Sr2GaTaO6 in Fm-3m, #225, phosphorus incorporated on the oxygen sublattice (P_O), 1 out of 18 by HSE (remark: doubtful: the cell's symmetry or starting geometry may have kept it from a lower structure) -> calculated largest energy gap near the Fermi level 1.289 eV, calculated energy separation between the highest filled and lowest empty states 0.997 eV
AgCuAl2Te4 in I-42m, #121 by r2SCAN+D3(BJ)-ATM -> calculated largest energy gap near the Fermi level 1.056 eV, calculated energy separation between the highest filled and lowest empty states 1.056 eV
LiH3N3C3O3Cl in R3m, #160, neutral oxygen vacancy (V_O), 28 atoms per supercell by vdW-DF2 -> calculated largest energy gap near the Fermi level 3.351 eV, calculated energy separation between the highest filled and lowest empty states 3.351 eV
hexagonal LiO, gold incorporated on the lithium sublattice (Au_Li) (site 2 of 2), 25% Au-doped by HSE -> calculated largest energy gap near the Fermi level 2.329 eV, calculated energy separation between the highest filled and lowest empty states 2.329 eV [experiment: undoped LiO (P63/mmc): optical gap = 3.0 eV (powder, 295 K, UV/Vis diffuse reflectance)]
orthorhombic CuGeO3, gold incorporated on the germanium sublattice (Au_Ge), 1 out of 6 by r²SCAN (remark: not the ground state; doubtful: the cells may be in different spin or electronic states, so their differences needn't come from the stated change) -> calculated largest energy gap near the Fermi level 0.217 eV, calculated energy separation between the highest filled and lowest empty states 0.129 eV [experiment: undoped CuGeO3 (Pmma): optical gap = 3.5 eV (roughly, at an unstated temperature, from the absorption edge)]
CaGa4O7 in C2/c, #15 by GW (G0W0@r2SCAN) -> calculated largest energy gap near the Fermi level 4.986 eV, calculated energy separation between the highest filled and lowest empty states 4.986 eV
Bi2O2Se in I4/mmm, #139, indium incorporated on the bismuth sublattice (In_Bi), 10% In-doped by HSE -> calculated largest energy gap near the Fermi level 1.401 eV, calculated energy separation between the highest filled and lowest empty states 1.401 eV
Pb4S2SeTe in Pm, #6 by HSE12s -> calculated largest energy gap near the Fermi level 0.574 eV, calculated energy separation between the highest filled and lowest empty states 0.574 eV